Compound & Space group & Case & Method & Remark & Result & experiment \\
\hline
Zr$_4$Ag$_3$Pd$_5$Sn$_4$ & P$\bar{4}$3m, cubic & - & SCAN & doubtful: it includes the strain energy of another functional's geometry & energy relative to the composition-weighted average of ZrPd$_2$Sn and ZrAg$_2$Sn in their Fm$\bar{3}$m forms -35.74 meV/atom & - \\
ScHfIrCo & F$\bar{4}$3m, cubic & - & TASK & - & total magnetic moment per atom 0.26 μB/atom & - \\
NbNi$_2$Al(110) surface & P4/mmm, tetragonal & 9.8 Å thick & DFT-HSE06 & - & WF 4.35 eV & - \\
Sr$_2$RuGa$_6$ & P$\bar{3}$, trigonal & - & HSEsol & - & density of states within about 0.4 eV of the Fermi energy 0.316 states/eV per atom & - \\
K3H2GeNO3 & P-1 & Sb substituting for Ge, 1 in 4 & DD-RSH-CAM & - & calculated energy gap between occupied and unoccupied states 3.914 eV; total magnetization of the cell 1 Bohr magnetons; highest spin magnetic moment among all atomic sites 0.258 Bohr magnetons & - \\
In$_2$Ga$_5$P$_6$As & P1, triclinic & - & DFT-r2SCAN & - & lattice parameter a 3.956 angstrom; unit-cell edge length b 8.889 angstrom; unit cell dimension c 9.726 angstrom & - \\
Rh$_3$Ni(111) surface & Pm$\bar{3}$m, cubic & 10.7 Å thick & DFT-HSE06 & - & calculated band gap 0.00 eV & - \\
ScSbTe$_3$(010) surface & Pnma, orthorhombic & 4.2 Å thick & DFT-HSE06 & - & calculated direct gap E$_g$,dir 1.646 eV & - \\
gamma-Ti$_3$O$_5$ & - & Al incorporated on the O sublattice (site 1 of 3), on 1 of 20 sublattice sites & optB88-vdW & doubtful: the average over energy may be far from the value at the Fermi level itself, and can even change the other way & density of states within about 0.4 eV of the Fermi energy 0.554 states/eV per atom & - \\
FeAl$_6$Si$_2$ & P$\bar{6}$2m, hexagonal & Ge incorporated on the Si sublattice, on 1 of 6 sublattice sites & DFT (LDA) & doubtful: it includes the strain energy of another functional's geometry & substitution energy E$_{sub}$ -0.04 eV & - \\
Ta$_3$B$_4$ & Immm, orthorhombic & Cu incorporated on the Ta sublattice (7-fold site), on 1 of 15 sublattice sites & DFT-r2SCAN & - & substitution energy E$_{sub}$ 2.69 eV & - \\
Ti$_3$GaN(100) surface & P4/mbm, tetragonal & 14.1 Å thick & DFT-HSE06 & - & density of states within about 0.2 eV of the Fermi energy 0.462 states/eV per atom & - \\
Ta$_2$Ru$_3$IrAl$_2$ & P4mm, tetragonal & - & DFT-r2SCAN & - & E$_{form}$ -0.73 eV per atom & - \\
rutile-type SiO$_2$ & - & - & rigid-ion Morse (force field) & - & C$_{44}$ 129.3 GPa; Voigt-Reuss-Hill Poisson ratio ν$_{VRH}$ 0.291; polycrystalline longitudinal sound velocity 11.09 km s⁻¹; shear sound speed (polycrystalline) 6.024 km s⁻¹; Debye temperature from elastic constants 986.2 K & C44 252 GPa (stishovite (rutile structure), 298 K), Poisson's ratio 0.217 (single crystal, Hill average of measured single-crystal constants), longitudinal speed of sound 11.7 km/s (stishovite, 298 K, isotropic average from elastic moduli), transverse speed of sound 7.174 km/s (polycrystal, ultrasonic), Debye temperature 1217 K (stishovite, 298 K, from elastic constants, from room-temperature elastic moduli) \\
ZnAl$_3$(010) surface & C2/m, monoclinic & 7.0 Å thick & DFT-PBEsol & - & calculated band gap 0.00 eV & - \\
LaPtRhGe$_2$ & - & (100) slab, slab thickness of about 8 Å, indexed in the ordered cell, Pt atoms nearest the surface replaced with Ir & DFT-PBEsol & - & density of states within about 0.2 eV of the Fermi energy 0.578 states/eV per atom & - \\
Al$_3$PAs$_2$(010) surface & Cmc2$_1$, orthorhombic & 10.3 Å thick & DFT-r2SCAN & - & ionization potential 5.70 eV & - \\
SrAgAl$_6$ & P4/mmm, tetragonal & - & DFT-PBEsol & - & E$_{form}$ -0.16 eV per atom & - \\
Au$_4$InSnSb$_2$(100) surface & I4/mmm, tetragonal & 14.1 Å thick & optB88-vdW & doubtful: it includes the strain energy of another functional's geometry & E$_{surf}$ 0.51 J/m² & - \\
BaPdIn & C2/m & (010) surface, 4.7 Å film & DFT-r2SCAN & - & density of states within about 0.2 eV of the Fermi energy 0.548 states/eV per atom & - \\
MgAg2TiS4 & I-4 & - & DFT-HSE06 & - & atomic volume 22.8 Å³ per atom & - \\
MgCd$_2$SSe$_2$(11$\bar{2}$0) surface & P3m1, trigonal & 3.9 Å thick & DFT-PBEsol & - & E$_{surf}$ 0.33 J/m² & - \\
Pt2Ag & - & (11-20) film, about 12 Å thick ({110} on the underlying cubic axes), with Li for the outermost Ag & DFT-PBEsol & - & WF 4.51 eV & - \\
Co1 F6 Ir1 & No. 148 & - & DFT-PBEsol & - & density of states within about 0.4 eV of the Fermi energy 0.776 states/eV per atom; electron spin polarization in an energy window around E$_F$ -55.87 %; highest spin magnetic moment among all atomic sites 2.743 Bohr magnetons & - \\